niobium tetrafluoride in I4/mmm, No. 139, -2% uniaxial strain along [100] / r2SCAN+rVV10 / lattice parameter c: 7.796 Å / ρ: 4.429 g/cm3 / average distance from each atom to its closest neighbor: 1.934 Å / minimum distance from F to its nearest neighbors: 1.880 Å / longest center-to-vertex distance in the F coordination polyhedron: 2.037 Å / mean strain normal to the load axis: 0.094 % [measured: unstrained NbF4 (I4/mmm): a = 4.081, c = 8.162 Å (powder X-ray diffraction), density = 4.13 g/cm³ (powder, calculated from measured cell, X-ray diffraction)]